formula & space group & case & method & remark & result & expt. \\
\hline
Zn2CaP2 & P-3m1, No. 164 & - & GLLB-SC & - & electron band mass 0.32 mₑ & - \\
HfTa2 & P-6m2 & - & SCAN & - & volume per atom 18.8 A^3/atom & - \\
MgSb4O8 & P-1, No. 2 & - & DFT-PBEsol & - & hole conductivity effective mass (directional harmonic mean) 1.557 mₑ; G_Hill 36.16 GPa; Young's modulus E in the Hill approximation 94.01 GPa; Poisson's ratio (Hill) 0.300; polycrystalline P-wave velocity 4.700 km s⁻¹ & - \\
NbScO4 & C2/c, No. 15 & - & DFT-r2SCAN & - & Sc-site bond length averaged over the 8 nearest neighbours 2.233 Å & - \\
Ir2B3 & P63/mmc, No. 194 & - & DFT-PBEsol & - & incompressibility 307 GPa & - \\
InAsO4 & I41/amd & - & DFT-r2SCAN & without LO-TO splitting & top zone-centre optical mode 892 cm⁻¹ & - \\
CdPb4S3Se2 & I4mm, No. 107 & - & DFT-HSE06 & - & minimum optical phonon frequency ω_min at the Γ point (imaginary modes negative) -39.10 cm⁻¹ & - \\
Cu3NbTi4 & P4/mmm, No. 123 & - & DFT-PBEsol & doubtful & lattice parameter c 12.13 Å & - \\
thiogallate-type Al2CdS4 & - & - & PET-OMat-S (machine-learned potential) & - & E_form -0.98 eV/atom & - \\
CaPdSi & P4/nmm & - & MACE-MPA-0 (machine-learned potential) & - & elastic modulus C44 36.20 GPa; Poisson's ratio (Hill) 0.301; polycrystalline P-wave velocity 4.911 km s⁻¹; shear sound speed (polycrystalline) 2.621 km s⁻¹; θD from the mean sound velocity 316.9 K & - \\
MoWSiGe3 & Cm, No. 8 & - & HISS+SOC & - & calculated band gap 0.00 eV & - \\
ordered PbS0.8Te0.2 & R-3m, No. 166 & biaxially strained by +2% in the (11-20) plane & DFT-r2SCAN & - & minimum optical phonon frequency ω_min at the Γ point (imaginary modes negative) -55.87 cm⁻¹ & - \\
NbTaSn2O7 & Cm, No. 8 & +2% uniaxial deformation along [001] & DFT-HSE06 & - & calculated band gap 2.65 eV & - \\
Sn2Pb4SeTe5 & P3m1, No. 156 & - & MACE-MPA-0 (machine-learned potential) & - & minimum optical phonon frequency ω_min at the Γ point (imaginary modes negative) 21.96 cm⁻¹ & - \\
Pb2CdSnSe4 & R3m & +1.6% uniaxial strain along [0001] & DD-PBE0 & - & calculated band gap 0.56 eV & - \\
W2NbZrN2 & Amm2, No. 38 & - & MACE-MPA-0 (machine-learned potential) & - & minimum optical phonon frequency ω_min at the Γ point (imaginary modes negative) -46.34 cm⁻¹ & - \\
SnIrSe4 & C2/m, No. 12 & - & rVV10 & - & incompressibility 46 GPa & - \\
Ga3Al2N2Sb3 & R3m & - & r²SCAN-L & - & E_form 0.08 eV/atom & - \\
Cu3Rh2 & R-3m, No. 166 & - & HSE03 & - & DOS within ~0.2 eV of EF 0.675 states/eV per atom; G_Hill 81.29 GPa; Young's modulus E in the Hill approximation 211.6 GPa; elastic modulus C11 336.6 GPa; elastic modulus C12 115.3 GPa; elastic modulus C13 104.8 GPa & - \\
Sn3SeS5 & P3m1 & -0.75% biaxial strain in the (0001) plane & GLLB-SC & - & calculated minimum direct band gap 2.118 eV & - \\
W2TiSb & P42/mmc, No. 131 & - & SevenNet-0 (machine-learned potential) & - & minimum optical phonon frequency ω_min at the Γ point (imaginary modes negative) 63.48 cm⁻¹ & - \\
scheelite VScO4 & - & - & PET-OMat-S (machine-learned potential) & - & volume per atom 10.8 A^3/atom & VScO4 (I41/amd): volume 11.72 Å³/atom (diffraction) \\
Tl4Cu3AgS4 & I-42m & - & SCAN+rVV10 & doubtful: it includes the strain energy of another functional's geometry & E_form -0.29 eV/atom & - \\
La6AsPSe4 & C2/m, No. 12 & - & DFT-HSE06 & - & calculated band gap 0.00 eV & - \\
FeNbTi & Imma, No. 74 & - & DFT-HSE06 & - & DOS within ~0.2 eV of EF 0.616 states/eV per atom; G_Hill 75.47 GPa; Young's modulus E in the Hill approximation 199.3 GPa; Poisson's ratio (Hill) 0.321; polycrystalline P-wave velocity 6.299 km s⁻¹; shear sound speed (polycrystalline) 3.237 km s⁻¹ & - \\
NaC & P-62m & - & DD-PBE0 & - & calculated band gap 6.08 eV & - \\
GaIn3P3As & Amm2, No. 38 & - & DFT-r2SCAN & - & minimum optical phonon frequency ω_min at the Γ point (imaginary modes negative) 54.65 cm⁻¹ & - \\
tetragonal zircon VBiO4 & - & biaxially strained by +2.25% in the (001) plane & DFT-r2SCAN & - & minimum optical phonon frequency ω_min at the Γ point (imaginary modes negative) 21.94 cm⁻¹ & - \\
NaScTe2 & P-3m1, No. 164 & - & mBJ & - & hole conductivity effective mass (directional harmonic mean) 0.347 mₑ & - \\
Ba3As3P3N8O6 & P1, No. 1 & - & DFT (LDA) & - & hole conductivity effective mass (directional harmonic mean) 1.725 mₑ & - \\
SrCa5P3At3 & Cm & - & DFT-PBEsol & - & calculated band gap 1.57 eV & - \\
BSi2P & I-42d, No. 122 & pressure: 4 GPa & DFT-PBEsol & - & volume per atom 14.6 A^3/atom & - \\